Computed values

| crystal | symmetry | case | method | remark | result | measured |
|---|---|---|---|---|---|---|
| rocksalt HfC | No. 225 | - | DFT-PBE | - | Poisson's ratio ν_H in the Hill approximation 0.194; longitudinal wave velocity of the polycrystalline aggregate 6.216 km s⁻¹; isotropic aggregate V_S 3.829 km s⁻¹; Debye temperature from elastic constants 541.3 K | Poisson's ratio = 0.17 (298 K, approximate value), Debye temperature = 461 K (NaCl type, 298 K, diffraction, X-ray Debye-Waller factors) |
| cubic LaAlO3 | No. 221 | +1% isotropic strain within the (111) plane | HSE03 | - | theoretical band gap E_g 4.49 eV | unstrained LaAlO3 (perovskite, R-3c): band gap = 5.6 eV |
| BiNiO3 | No. 161 | - | DFT-PBE | - | D(E) averaged from about 0.2 eV below to about 0.2 eV above E_F 0.509 states/eV per atom | - |
| Pt7NiGe2Si6 | No. 6 | +1.6% axial strain in the [100] direction | SevenNet-0 (machine-learned potential) | - | strain energy 0.887 meV per atom; applied uniaxial stress (σ > 0 for tension) 1.157 GPa | - |
| CdI2-type MgI2 | P-3m1 | +2.4% biaxial strain in the (0001) plane | PBE+D3(BJ) | - | hole effective mass (harmonic mean over directions) 0.607 m0; strain energy 6.599 meV per atom; direction-averaged in-plane stress σ_ip (positive for tension) 1.284 GPa | - |
| hexagonal CsMgCl3 | No. 194 | (0001) biaxial strain, ε_∥ = -4.5%, ε_⊥ = 0 | DFT-PBE | without LO-TO splitting | maximum zone-center phonon frequency (no LO-TO splitting) 373 1/cm | - |
| ZrN | No. 194 | - | DFT-PBEsol | - | atomic volume 12.3 Å³ per atom | ZrN (Fm-3m): volume = 11.99 Å³/atom (diffraction) |
| SrHfCu2Sb4 | No. 99 | at 2 GPa | DFT-PBE | - | atomic volume 22.8 Å³ per atom | - |